When Al6P3As2Sb (Cm) is calculated with MS-PBEl, the theoretical widest gap near the Fermi level is 1.125 eV and the theoretical gap between filled and empty levels is 1.125 eV.

We ran N12 on Li4SnPbI8 (P-1) (remark: doubtful) and found that its hole mass (harmonic mean over directions) is 0.587 m_e.

When a Sn substitutional on Ge in Rb2CdGe (Cmcm) (substitution level 1/8) is calculated with HSE03, the theoretical widest gap near the Fermi level is 0.431 eV and the theoretical gap between filled and empty levels is 0.431 eV.

We ran BEEF-vdW on an Ir substitutional on Co (site 1 of 3) in RuCo5Al6 (C2/m) (substitution level 1/15) and found that its density of states within about 0.4 eV of the Fermi level is 0.329 states/eV per atom.

We ran PBEsol+SOC on L12 Ni3Fe (Pm-3m) and found that its density of states within about 0.4 eV of the Fermi level is 0.910 states/eV per atom, its largest spin moment on one atom is 2.862 μB and its largest orbital moment on one atom, in size is 0.056 μB. In the lab, it shows an ordered moment of 2.97 μB (for Fe, neutron diffraction).

When the (11-20) surface of CaHg2 (P6/mmm) (7.3 Å film) is calculated with DFT (r2SCAN), the mean distance to the nearest neighbour is 3.055 Å, the distance between the film's outermost nuclei is 5.392 Å and the shortest distance between two atoms is 2.937 Å.

When a BaSr2RhO5(1 0 0) slab (Immm) (film thickness 7.6 Å) is calculated with DFT (r2SCAN), the surface energy is 1.04 J/m².

When a neutral S self-interstitial in RbHS (rubidium hydrogen sulfide) (R3m) (simulation box of 36 atoms) is calculated with RS-DDH, the theoretical widest gap near the Fermi level is 5.462 eV and the theoretical gap between filled and empty levels is 5.462 eV.

We ran hybrid DFT (HSE06) on a Co substitutional on Ni in MoNiAl10 (R-3) (substitution level 1/4) and found that its density of states within about 0.4 eV of the Fermi level is 0.381 states/eV per atom.

We ran HSE06+D3 on a 2D sheet of H3CdSI3 (P1) (4L) and found that its cleavage energy is 0.14 J/m².

We ran DFT (PBEsol) on a neutral Ru-on-Si antisite in RuCo3Si8 (Fmmm) (24-atom cell, chemical potentials of the pure elements) and found that its formation energy is 0.89 eV.

When a Sr substitutional on Sc in Sc2IrO6 (P42/mnm) (substitution level 1/8) is calculated with hybrid DFT (HSE06) (remark: doubtful: it includes the strain energy of another functional's geometry), the substitution energy is 4.96 eV.